PET-MAD-S 1.6+D3(BJ) (machine-learned potential) predicts that SrMgZn2H7F (Amm2, orthorhombic) (remark: doubtful: the cell and its end members may not have kept one structure) has an enthalpy of mixing ΔH_mix from the Cmmm end members SrMgZn2F8 and SrMgZn2H8 of -7.908 meV/atom. r2SCAN gives CaMn2Sb2 (P21/m) (remark: doubtful: it relaxed to a cell whose proportions differ from the given one's by over 8%) a ΔHf of -0.54 eV atom⁻¹. TASK predicts that barium strontium manganese oxide (Ba2SrMn2O8) (R-3m, rhombohedral) (+1.5% biaxial strain in the (0001) plane) has a computed bandgap energy of 1.48 eV. r2SCAN gives WO3 (P-421m) (+1.5% biaxial strain in the (001) plane) (remark: without LO-TO splitting) a highest Γ-point phonon frequency of 1048 cm⁻¹. M06-SX gives ZrHf2S2Se4 (P3m1, trigonal) a computed lowest direct bandgap of 2.083 eV. PET-OMat-S (machine-learned potential) gives Na2LaBiTeS3 (Pm, monoclinic) a bulk modulus K of 34 GPa. PBEsol+DMFT predicts that Mn2SiSe4 (Cmmm) has a maximum long-time d-shell magnetic moment in the paramagnetic phase of 4.370 Bohr magnetons and a maximum equal-time d-shell moment of 4.423 Bohr magnetons. HSE06 gives nickel palladium sulfide (Ni2PdS4) (Cmmm, orthorhombic) (at 3 GPa) a computed bandgap energy of 0.00 eV. PET-MAD-S 1.6 (machine-learned potential) gives lanthanum yttrium tin selenide (LaYSnSe) (R3m, rhombohedral) a ΔHf of -1.49 eV atom⁻¹. r2SCAN gives intermetallic Ti4RhCu (P4/mmm, tetragonal) a density of 6.480 g/cm3, a ⟨dNN⟩ of 2.680 Å, a unit-cell parameter a of 3.012 Å, a unit-cell parameter c of 10.11 Å and an avg. NN distance at the Rh site (8 neighbors) of 2.667 Å. revTPSS predicts that intermetallic Hf2ZrIn (P4/mmm, tetragonal) has a computed bandgap energy of 0.00 eV. r2SCAN gives silver indium aluminum selenide (AgIn4AlSe8) (P-42m, tetragonal) an average electron effective mass of 0.16 m_0. SevenNet-l3i5 (machine-learned potential) predicts that La2PtRhP2 (P-6m2) has a lowest optical phonon frequency at Γ (imaginary shown as negative) of 55.40 cm⁻¹. PET-MAD-S 1.6 (machine-learned potential) predicts that Sr6Ca2N4Se (R3m) (-0.8% biaxial strain in the (0001) plane) (remark: without LO-TO splitting) has a highest Γ-point phonon frequency of 450 cm⁻¹. PBEsol gives intermetallic TaNi2Cu (I-4m2, tetragonal) an elastic constant C13 of 182.5 GPa, an elastic constant C33 of 303.5 GPa, an elastic constant C44 of 112.5 GPa, a Drude ħω_p (rms average over x, y and z) of 3.840 eV, a free-carrier plasma energy in the ab plane of 4.508 eV and a bulk resistivity × MFP, directional mean of 9.868 10⁻¹⁶ Ω m². r2SCAN predicts that RbHS (Cmcm, orthorhombic) (-1% biaxial strain in the (001) plane) (remark: without LO-TO splitting) has a highest Γ-point phonon frequency of 2634 cm⁻¹. AM05 gives MgO (P3m1) a volume per atom of 12.3 Å3/atom. When MgO (Fm-3m) is measured, the volume is 9.34 Å³/atom (296 K, diffraction). MACE-MPA-0 (machine-learned potential) gives strontium actinium gallium oxide (SrAcGaO4) (I4mm, tetragonal) a volume per atom of 14.2 Å3/atom. HSE06 gives Hf2PtS3Se3 (P3m1, trigonal) a computed bandgap energy of 0.99 eV. r²SCAN+rVV10+SOC gives IrB (Cmcm) a volume per atom of 10.3 Å3/atom. r2SCAN gives MgSnPSb (I212121, orthorhombic) a transverse wave speed cT in a polycrystalline solid of 2.361 km/s and a Debye temperature ΘD from the average sound velocity of 254.2 K. PBEsol predicts that rubidium sodium mercury fluoride (Rb2NaHgF6) (Fm-3m, cubic) has a ΔHf of -2.14 eV atom⁻¹. PET-OMat-S (machine-learned potential) predicts that ordered In0.8Ga0.2As0.2P0.8 (R3m, rhombohedral) has a volume per atom of 25.9 Å3/atom. PBEsol predicts that Ga4AlP4Sb (Imm2) (-3% biaxial strain in the (001) plane) has a lowest optical phonon frequency at Γ (imaginary shown as negative) of 51.21 cm⁻¹.